[PBEsol] hexagonal InAsS2 (P-6m2, #187): density = 4.835 g/cm³, mean distance to the nearest neighbour = 2.582 Å, lattice constant a = 3.427 Å, lattice constant c = 8.570 Å, mean distance from the As site to its 6 nearest neighbours = 2.552 Å
[SCAN] hexagonal MoSiC2 (P6_3mc, #186): density of states within about 0.2 eV of the Fermi level = 0.401 states/eV per atom
[r2SCAN] CeVO4 (I41/amd): magnetic moment = 0.17 μB/atom
[PBE] trigonal AlGaSb2 (P3m1, #156), +1% uniaxial strain along [1-100]: calculated band gap = 0.21 eV
[PBEsol] beta-quartz SiO2, -3% biaxial strain in the (10-10) plane (remark: without LO-TO splitting): highest zone-center phonon = 1222 cm-1 [experiment: unstrained SiO2 (P42/mnm): highest zone-centre phonon 966.2 cm⁻¹ (Raman)]
[PBEsol] orthorhombic ZnCdGeO4 (Imma, #74): longest distance from O to its first shell of neighbours = 2.206 Å
[EAM (force field)] hcp Ag (P63/mmc), -1.5% biaxial strain in the (0001) plane: lowest optical phonon at the zone centre (negative if imaginary) = 75.10 cm⁻¹
[LDA] monoclinic Zn4Te3S (Cm, #8): volume = 25.0 Å³/atom